DFT results

- GeSiO₄ (space group No. 65), (100) biaxial strain, ε = +1%: HSE06@PBE theoretical lowest direct bandgap 4.333 eV
- Te-I, (101̄0) biaxial strain, ε∥ = -1.5%, ε⊥ = 0: PBE+D3(BJ) (remark: doubtful: the gap is so narrow that the bands may be crossed or inverted) theoretical lowest direct bandgap 0.038 eV; vs expt.: unstrained Te (P3121): band gap 0.33 eV (0 K)
- 21R-SiC (space group No. 160), +4.5% uniaxial deformation along [11̄00], cell otherwise fixed: GFN1-xTB (tight binding) theoretical lowest direct bandgap 2.886 eV; vs expt.: unstrained SiC (3C, F-43m): smallest direct gap 6.0 eV (298 K)
- wurtzite CdSe (space group P63mc), +2% uniaxial strain along [0001]: HSE06@PBE theoretical lowest direct bandgap 1.370 eV; vs expt.: unstrained CdSe (hexagonal, P63mc): band gap 1.7 eV
- wurtzite GaN (space group P63mc): GW (G0W0 from PBE) theoretical lowest direct bandgap 2.929 eV; vs expt.: band gap 3.34 eV
- WTeO₆ (space group No. 148), (0001) biaxial strain, ε = +2%: GLLB-SC theoretical lowest direct bandgap 3.281 eV
- Cs₂CaSnBr₆ (space group No. 123), at 1 gigapascals: optB88-vdW theoretical lowest direct bandgap 1.263 eV
- MgZnO₂ (space group No. 31): GW (G0W0 from PBE) theoretical lowest direct bandgap 3.408 eV; vs expt.: MgZnO2 (alloy, P63mc): band gap 4.5 eV (film)
- GeBiSbS₄, two-dimensional (2D) nanosheet: HSE06 hybrid DFT theoretical lowest direct bandgap 0.740 eV
- AsAl₂BN₄ (space group No. 8), at 4 gigapascals: SCAN theoretical lowest direct bandgap 2.031 eV
- NaInSnO₄ (space group No. 26), using the CuInSnO₄ cell parameters: DFT (PBEsol) theoretical lowest direct bandgap 1.623 eV
- Mg₂CdZnO₄ (space group No. 8): r2SCAN meta-GGA theoretical lowest direct bandgap 1.834 eV
- Pb₇Bi₄Se₁₃ (space group No. 12), ε_[100] = -1%, uniaxial: r²SCAN+rVV10 theoretical lowest direct bandgap 0.685 eV; vs expt.: unstrained Pb7Bi4Se13 (C2/m): optical gap 0.23 eV (at an unstated temperature, by diffuse reflectance)
- Mg₆SnZnSe₈ (space group No. 12), (001) biaxial strain, ε = -2%: HSE06@PBE theoretical lowest direct bandgap 2.143 eV
- Bi₄Sb₂Te₉ (space group No. 12), ε_[010] = -4.5%, uniaxial: r²SCAN+D4 (remark: doubtful: the gap is so narrow that the bands may be crossed or inverted) theoretical lowest direct bandgap 0.112 eV
- HfPtS₄ (space group No. 10), (100) biaxial strain, ε = +1.5%: GW (G0W0 from PBE) theoretical lowest direct bandgap 1.797 eV
- SnGeSb4Te8, sheet, -1% uniaxial strain along a shortest lattice vector: GLLB-SC theoretical lowest direct bandgap 1.179 eV
- tetragonal perovskite PbTiO₃, (110) biaxial strain, ε = -3.6%: r2SCAN meta-GGA theoretical lowest direct bandgap 2.776 eV
- GaP (space group No. 186), using the InP cell parameters: HSE06 hybrid DFT theoretical lowest direct bandgap 0.374 eV; vs expt.: unstrained GaP (F-43m): smallest direct gap 2.9 eV (0 K)
- Y₂AlN₃ (space group No. 12): HSEsol theoretical lowest direct bandgap 1.548 eV
- jadeite (NaAlSi2O6) (space group C2/c): HSEsol theoretical lowest direct bandgap 7.108 eV
- SiPCl (space group No. 1), ε_[001] = -0.8%, uniaxial: HSE06@PBE theoretical lowest direct bandgap 1.501 eV
- cubic SnTiO3 (space group Pm-3m): RPBE theoretical lowest direct bandgap 1.135 eV
- cubic Cs₂AgBiBr₆, (001) biaxial strain, ε = -2.4%: HSE06 hybrid DFT theoretical lowest direct bandgap 3.203 eV; vs expt.: Cs2AgBiBr6 (Fm-3m): smallest direct gap 2.5 eV (film, optical absorption)
- SnGe₃Te₄ (space group No. 6): DFT (PBE) (remark: doubtful: the gap is so narrow that the bands may be crossed or inverted) theoretical lowest direct bandgap 0.437 eV
- HfSi7C8 (space group R3m): GFN1-xTB (tight binding) theoretical lowest direct bandgap 1.575 eV
- Rb₅AgTe₃ (space group No. 189), at 1 gigapascals: HSE06@PBE theoretical lowest direct bandgap 1.847 eV
- GaAlN₂ (space group No. 160), ε_[112̄0] = -1.5%, uniaxial: DFT (PBEsol) theoretical lowest direct bandgap 2.627 eV
- delafossite CuInO₂ (space group No. 166), (112̄0) biaxial strain, ε = +2.25%: HSEsol theoretical lowest direct bandgap 2.321 eV
- Li3PS4 (space group I-42m): PBE+D3(BJ) theoretical lowest direct bandgap 2.789 eV
- MgZnSi2O6 (space group Cm): HSE06@PBE theoretical lowest direct bandgap 3.771 eV
- defect chalcopyrite ZnGa₂S₄ (space group No. 82): HSE06@PBE theoretical lowest direct bandgap 3.527 eV